How well do first-principles methods describe hexagonal CsCuCl3 (P6122)?

Highest zone-center phonon (calculated without LO-TO splitting): calculated: r2SCAN+rVV10 294 cm⁻¹ | experiment: 292 cm⁻¹ (distorted hexagonal perovskite, powder, 9.2 K, Raman spectroscopy)
Curie-Weiss temperature: calculated: r2SCAN+U+rVV10 13 K | experiment: 3 K (single crystal)
Bulk modulus: calculated: r2SCAN+rVV10 19.4 GPa | experiment: 17 GPa (distorted hexagonal perovskite, 300 K, synchrotron powder XRD in diamond anvil cell)
Volume: calculated: r2SCAN+U+rVV10 26.43 Å³/atom; r2SCAN+rVV10 26.43 Å³/atom; r²SCAN 27.79 Å³/atom | experiment: 26.94 Å³/atom (diffraction)